Computed values

DFT (PBEsol) run on Zr2Cr2WRe in C2/m, #12 finished: calculated band gap = 0.00 eV
HSE06@PBE run on NaInTe2 in I4/mcm, #140, at 2 GPa finished: calculated band gap = 1.23 eV
DFT (PBE) run on W5Mo2 in Fmmm, #69, +2.25% equibiaxial strain in (100) finished: calculated band gap = 0.00 eV
r2SCAN+rVV10 run on Nb3W3C5 in Cm, #8 finished: calculated band gap = 0.00 eV
GLLB-SC run on 2H-SnS2, +0.8% equibiaxial strain in (0001) finished: calculated band gap = 2.17 eV; vs experimental value: SnS2 (P-3m1): band gap 2.1 eV (n-type)
DFT (PBE) run on w-BN finished: calculated band gap = 5.18 eV; vs experimental value: BN (phase not stated): band gap 6.4 eV (300 K, indirect)
DFT (r2SCAN) run on CoRh4Al5 in P4/m, #83, at 20 GPa finished: calculated band gap = 0.00 eV
HSE06@PBE run on FeSi-type RuGe finished: calculated band gap = 0.37 eV; vs experimental value: band gap 0.15 eV (B20 cubic, ceramic, electrical resistivity)
HSE06@PBE run on fergusonite LaNbO4, +3% equibiaxial strain in (001) finished: calculated band gap = 6.02 eV; vs experimental value: unstrained LaNbO4 (monoclinic fergusonite, C2/c): band gap 4.35 eV (powder, UV-vis diffuse reflectance)
hybrid DFT (HSE06) run on BaLuO2I in Cmcm, on the lattice of BaBiO2I finished: calculated band gap = 4.09 eV
DFT (PBE) run on NbWO5 in Amm2, #38, ε_biax = +2.4% in the (001) plane, all other strains zero finished: calculated band gap = 0.00 eV
DFT (PBE) run on Mg2Pb4S5Se in P3m1, #156 finished: calculated band gap = 1.32 eV
DFT (r2SCAN) run on HgZn4Se4Te in Imm2, #44 finished: calculated band gap = 0.80 eV
B3PW91 run on SiGe7 in P-43m, -1.5% biaxial strain in the (001) plane, other dimensions held (remark: doubtful: the step to a band edge, which was taken from another method's bands, may not hold here) finished: calculated band gap = 1.14 eV
rSCAN run on TaRuS4 in P21/c, #14 finished: calculated band gap = 0.00 eV
DFT (LDA) run on Pb2ScNbO6 in Amm2, on the lattice of Pb2InNbO6 finished: calculated band gap = 2.66 eV; vs experimental value: unstrained Pb2ScNbO6 (alloy, Pm-3m): band gap 3.2 eV (optical absorption edge)